Calculated properties

- Sc<sub>2</sub>CuAgSe<sub>4</sub> in I-42m, no. 121, under uniaxial strain of +1.5% in the [001] direction, other dimensions fixed: r²SCAN (remark: without LO-TO splitting) highest phonon wavenumber at q = 0 (without LO–TO splitting) 269 cm⁻¹
- InScMgS<sub>4</sub> in Imma, no. 74: r²SCAN calculated band gap 1.13 eV
- Rb<sub>2</sub>AsPSe<sub>6</sub> in Imm2, no. 44: optB88-vdW (remark: doubtful: the cell and its end members may not have kept one structure) mixing energy relative to RbPSe<sub>3</sub> and RbAsSe<sub>3</sub> in the Immm structure 1.436 meV per atom
- AlRu<sub>2</sub>Nb in Fm-3m, no. 225: optB88-vdW (remark: without LO-TO splitting) highest phonon wavenumber at q = 0 (without LO–TO splitting) 286 cm⁻¹
- SnZrScC in P-6m2, no. 187: HSE calculated band gap 0.00 eV
- OsNb<sub>11</sub> in Immm, no. 71: r²SCAN mass per unit volume 9.553 g/cm³, nearest-neighbor distance averaged over all atoms 2.801 Å, cell length a 4.641 Å, lattice constant b 6.566 Å, unit cell dimension c 13.83 Å, mean distance between the osmium site and the 8 closest atoms 2.799 Å
- delafossite CoPtO<sub>2</sub>, (10-10) plane strained biaxially by +3%, remaining dimensions unchanged: r²SCAN lowest zone-center optical phonon frequency (negative if imaginary) 155.8 cm⁻¹
- monoclinic Cu<sub>2</sub>GeS<sub>3</sub>, biaxially strained by +1.5% in the (010) plane: HSE calculated E<sub>g</sub>^dir 1.260 eV, elastic strain energy 3.666 meV per atom, avg. in-plane stress (+ = tension) 2.065 GPa [lab value: unstrained Cu2GeS3 (Cc): band gap 1.59 eV (exciton photoluminescence)]
- Zn<sub>4</sub>YAg in P6/mmm, no. 191: AM05 formation energy per atom -0.26 eV per atom
- ZnSn<sub>2</sub>Pb<sub>2</sub>Te<sub>5</sub> in P3m1, no. 156: SevenNet-l3i5 (machine-learned potential) lowest zone-center optical phonon frequency (negative if imaginary) 21.26 cm⁻¹
- MoNbTiSi in P4mm, no. 99: HSE formation energy per atom -0.43 eV per atom
- Zn<sub>2</sub>MgSr in Amm2, no. 38: GGA-PBEsol bulk modulus B<sub>0</sub> 32 GPa
- hexagonal Mg<sub>3</sub>BN<sub>3</sub>, uniaxial strain ε = +1.5% along [1-100]: GGA-PBEsol elastic strain energy 0.915 meV per atom, uniaxial tensile stress (negative in compression) 1.603 GPa
- InYF<sub>6</sub> in Fm-3m, no. 225: r²SCAN conduction-band effective mass 0.66 m_0
- In<sub>7</sub>P<sub>2</sub>As<sub>3</sub>Sb<sub>2</sub> in R3m, no. 160: PET-OMAD-S+D3(BJ) (machine-learned potential) Hill shear modulus 22.51 GPa, Young's modulus (Voigt–Reuss–Hill average) 59.51 GPa, elastic modulus C<sub>11</sub> 89.68 GPa, elastic modulus C<sub>12</sub> 39.23 GPa, elastic modulus C<sub>13</sub> 35.47 GPa, elastic modulus C<sub>33</sub> 102.6 GPa
- Sn<sub>3</sub>Ge<sub>2</sub>S<sub>10</sub> in P-3m1, no. 164: r2SCAN+rVV10 average volume per atom 21.8 Å³ per atom